According to DFT-PBEsol, GaP in R-3m (-1% (11-20) biaxial strain) has a lattice constant c of 18.88 Å, a density of 4.203 g/cm³, a mean distance to the nearest neighbour of 2.273 Å, a shortest distance from P to its first shell of neighbours of 2.194 Å, a longest distance from P to its first shell of neighbours of 2.363 Å and a strain normal to the (11-20) plane of 0.527 %. In the lab, unstrained GaP (cubic -43m, F-43m) shows a density of 4130 kg/m³.
At the DFT-PBEsol level, Al3B5N8 in Cm (uniaxially strained by +2% along [100]) shows a volume of 7.6 Å³ per atom.
At the r2SCAN+rVV10 level, PbTi2SnO6 in P4/mmm (remark: doubtful: it includes the strain energy of another functional's geometry) shows a formation energy of -2.51 eV per atom.
At the DFT-PBEsol level, GaIn2AlAs4 in P-42m (uniaxially strained by +1.6% along [001]) shows a lowest optical phonon at the zone centre (negative if imaginary) of 49.01 cm⁻¹.
At the AM05 level, stishovite (SiO2) in P42/mnm shows an energy relative to the P6222 structure of -0.66 meV/atom.
At the DFT (LDA) level, SnInAu in Cm shows a density of states within about 0.2 eV of the Fermi level of 0.332 states/eV per atom.
At the r2SCAN+D3(BJ)-ATM level, Sr2ZrTiO6 in I4/m (-0.5% uniaxial strain along [001]) shows a mean electronic relative permittivity of 4.837, a long-wavelength refractive index (mean over directions) of 2.199 and a birefringence (extraordinary less ordinary index) of 0.018.
According to PBE+D3(BJ), WS2 in P63/mmc (-1.5% uniaxial strain along [1-100]) has a lowest optical phonon at the zone centre (negative if imaginary) of 30.01 cm⁻¹, a mean electronic relative permittivity of 11.58 and a long-wavelength refractive index (mean over directions) of 3.402. When unstrained WS2 (3R, R3m) is measured, the electronic permittivity is 6.8 (along c, from reflectance at 0.83 um, at liquid-nitrogen temperature). When unstrained WS2 (layered, uniaxial, P63/mmc) is measured, the refractive index is 2.44 (at 1550 nm, along c, spectroscopic ellipsometry).
At the DFT-r2SCAN level, ordered Ge0.125Si0.875 in P-43m shows a volume of 20.4 Å³ per atom.
According to PBE0@PBE, ordered GaTe0.5Se0.5 in P63mc (-1.5% (0001) biaxial strain) has a calculated smallest direct gap of 1.922 eV. As measured, GaTe0.5Se0.5 (alloy, monoclinic, C2/m) has a band gap of 1.8 eV (nanostructure, photoluminescence).
According to DFT-PBEsol, LaNaSbI in P4/mmm (remark: doubtful: the gap is so narrow that the bands may be crossed or inverted) has a calculated smallest direct gap of 0.036 eV.
According to DFT-PBE, FeSi-type RuSi in P213 (uniaxially strained by +1.5% along [111]) has a lattice constant a of 4.747 Å, a density of 8.019 g/cm³, a mean distance to the nearest neighbour of 2.395 Å, a shortest distance from Ru to its first shell of neighbours of 2.389 Å, a longest distance from Ru to its first shell of neighbours of 2.936 Å and a mean transverse strain of -0.333 %. In experiments on unstrained RuSi (FeSi type, P213), a = 4.703 Å and the density is 8.25 g/cm³.